Simulation summary

Sr2AuSn (Amm2), at the lattice parameters of Sr2AuAl
functional: mBEEF
density of states within about 0.2 eV of the Fermi level: 0.707 states/eV per atom
mean Fermi velocity: 3.780 10⁵ m/s

La4GeAsTe2 (P2/m)
functional: BLYP
density of states within about 0.2 eV of the Fermi level: 0.373 states/eV per atom

La3Au2Ga2 (C2/m)
functional: optPBE-vdW
density of states within about 0.2 eV of the Fermi level: 0.855 states/eV per atom

Ti2TaIr (Ama2)
functional: r2SCAN meta-GGA
density of states within about 0.2 eV of the Fermi level: 0.928 states/eV per atom

HfPdMnGa (F-43m)
functional: r2SCAN meta-GGA
density of states within about 0.2 eV of the Fermi level: 0.156 states/eV per atom
mean Fermi velocity: 2.906 10⁵ m/s
shear modulus (Hill average): 79.54 GPa
Young's modulus (Hill average): 207.4 GPa
elastic constant C11: 264.8 GPa
elastic constant C12: 131.7 GPa

Ti4AuAsC2 (P-6m2)
functional: vdW-DF-cx
density of states within about 0.2 eV of the Fermi level: 0.728 states/eV per atom

HfRh5 (Cmmm), +3% (100) biaxial strain
functional: MS-PBEl
density of states within about 0.2 eV of the Fermi level: 1.059 states/eV per atom

RhPdNi2Ge2 (P4mm), +1.5% uniaxial strain along [100]
functional: OFR2
density of states within about 0.2 eV of the Fermi level: 0.407 states/eV per atom

Sc2PSe (Pmmn), +1.5% (001) biaxial strain
functional: r2SCAN meta-GGA
density of states within about 0.2 eV of the Fermi level: 0.355 states/eV per atom
energy relative to the unstrained cell: 5.451 meV/atom
mean in-plane stress, positive in tension: 2.853 GPa

V4CrMn (P4/mmm)
functional: TASK
density of states within about 0.2 eV of the Fermi level: 0.783 states/eV per atom

rocksalt thorium monosulfide
functional: DFT (PBEsol)
density of states within about 0.2 eV of the Fermi level: 0.650 states/eV per atom
shear modulus (Hill average): 39.58 GPa
Young's modulus (Hill average): 107.9 GPa
elastic constant C11: 329.5 GPa
elastic constant C12: 32.50 GPa
elastic constant C44: 8.97 GPa

Ni2PdSn (Ama2), under 4 GPa
functional: r2SCAN meta-GGA
density of states within about 0.2 eV of the Fermi level: 0.491 states/eV per atom

SnC (tin carbide) (P-4m2)
functional: DFT (PBEsol)
density of states within about 0.2 eV of the Fermi level: 0.348 states/eV per atom

ZrPd8 (I4/mmm)
functional: vdW-DF3-opt2
density of states within about 0.2 eV of the Fermi level: 0.954 states/eV per atom

Rh3Al (Pmmn), at the lattice parameters of Cu3Al
functional: OFR2
density of states within about 0.2 eV of the Fermi level: 0.761 states/eV per atom

D019 Fe3Ga
functional: r2SCAN meta-GGA
density of states within about 0.2 eV of the Fermi level: 0.499 states/eV per atom
spin polarisation near the Fermi level: -31.80 %
largest spin moment on one atom: 2.508 μB
measured: Fe3Ga (Fm-3m): ordered moment 2.5 μB (for Fe)